Computed values

At the PBEsol level, a neutral O vacancy (next to 1 Sb and 2 Zn) in ZnSb₂O₄ in P4₂/mbc, #135 (28-atom supercell, referenced to the pure elements) shows a ΔE_f of 3.77 eV.

At the PBEsol level, Cs2S3 in Cc shows a lattice parameter along the a axis of 7.568 Å, a b of 11.00 Å and a c-axis lattice parameter of 7.959 Å.

According to SCAN, a neutral Mg-on-Ca antisite defect in CaMg₂ in P6₃/mmc, #194 (36 atoms/cell) has a DOS near E_F (about ±0.4 eV) of 0.607 states/eV per atom.

According to PBE, Sb₂AsPF in C2/m, #12 has a calculated band gap E_g of 0.00 eV.

According to PBE+D3(BJ), substitutional C on the N site (site 4 of 4) in α-Si₃N₄ in P31c, #159 (substitution level 1/16) has a net spin magnetization integrated over the cell of 1 Bohr magnetons and a maximum site-projected spin moment of 0.823 Bohr magnetons.

According to PBE+D4, the (11-20) surface of LaCu2 in P6/mmm (4.3 Å film) has a DOS near E_F (about ±0.2 eV) of 1.044 states/eV per atom.

At the PBEsol level, a neutral Nb-on-Mo antisite defect in NbMo in Cmmm, #65 ((100)-oriented, in-plane biaxial strain of -1.5%, supercell size 32 atoms) shows a DOS near E_F (about ±0.4 eV) of 0.677 states/eV per atom.

According to PBEsol, a neutral Y vacancy in InYAl2N4 in P-42m (32-atom cell, from the pure elements) has a ΔE_f of 8.29 eV.

At the PBEsol level, TiSn2O6 in C222 shows a mean electronic dielectric constant ε_∞ of 2.985.

At the optB88-vdW level, the ReTe₂ (001) surface in Pa3̄, #205 (6.5 Å thick) shows a WF of 4.15 eV.

At the PBE0@PBE level, a neutral Se-on-Te antisite defect in a sheet of InGaSeTe (36 atoms/cell) shows a calculated maximum bandgap in the neighbourhood of the Fermi energy of 2.107 eV and a calculated energy gap between occupied and unoccupied states of 2.107 eV.

At the LDA level, HfS₂ in P6₃/mmc, #194 (remark: doubtful) shows a DOS near E_F (about ±0.2 eV) of 0.186 states/eV per atom.

In experiments on Ge3N4 (phase not stated), the formation enthalpy is -15.1 kcal/mol (298 K). At the PBE level, β-Ge₃N₄ (remark: doubtful) shows an E_form of 0.01 eV per atom.

According to r²SCAN, the (010) surface of AgTlTe in Pnma (4.8 Å film) has a CBM depth below vacuum of 3.20 eV.

At the GFN1-xTB (tight binding) level, substitutional P on the Se site in a sheet of NbSe₂ (biaxial strain ε_∥ = +0.5%, P doping level 12.5%) shows a DOS near E_F (about ±0.4 eV) of 0.842 states/eV per atom.

According to r²SCAN+rVV10, substitutional As on the Si site in MnSi₂ in I4/mcm, #140 (substitution level 1/16) has a DOS near E_F (about ±0.4 eV) of 0.562 states/eV per atom.

At the PBE0 level, Sb substituting for Ti in Ti3Si3N8 in P-6 (1 in 6) shows a calculated energy gap between occupied and unoccupied states of 0.000 eV.

According to PET-MAD-S 1.6 (machine-learned potential), PbSiGe₂ in P4̄m2, #115 has an average volume per atom of 26.3 Å^3/atom.

Measurements on AgGaSe2 (I-42d) find a band gap of 1.79 eV (single crystal, 80 K, optical absorption edge). At the HSE06@PBE level, chalcopyrite AgGaSe₂ shows a calculated maximum bandgap in the neighbourhood of the Fermi energy of 1.410 eV and a calculated energy gap between occupied and unoccupied states of 1.410 eV.

At the PBEsol level, the Cd₂SSe (112̄0) surface in R3̄m, #166 (4.0 Å thick) shows an ionization energy of 5.40 eV.

At the PBEsol level, substitutional Cl on the Te site in a sheet of HfTeS₂ (Cl doping level: 12.5%) (remark: doubtful) shows a WF of 5.05 eV.

As measured, SnSSe (alloy, P-3m1) has a band gap of 1.59 eV (nanostructure, diffuse reflectance). At the HSE06 level, a neutral S-on-Sn antisite defect in Janus SnSSe ((0001)-oriented, in-plane biaxial strain of +0.8%, supercell size 27 atoms) shows a calculated maximum bandgap in the neighbourhood of the Fermi energy of 1.652 eV and a calculated energy gap between occupied and unoccupied states of 1.652 eV.

Experimentally, bulk Bi2Te3 (R-3m) has a smallest direct gap of 0.18 eV. At the PBE+D4 level, an isolated sheet of Bi₂Te₃ in R3̄m, #166 (2 layers thick) shows a calculated direct gap E_g,dir of 0.548 eV.

At the r²SCAN level, Ga₃PAs₂ in Imm2, #44 shows a calculated direct gap E_g,dir of 1.105 eV.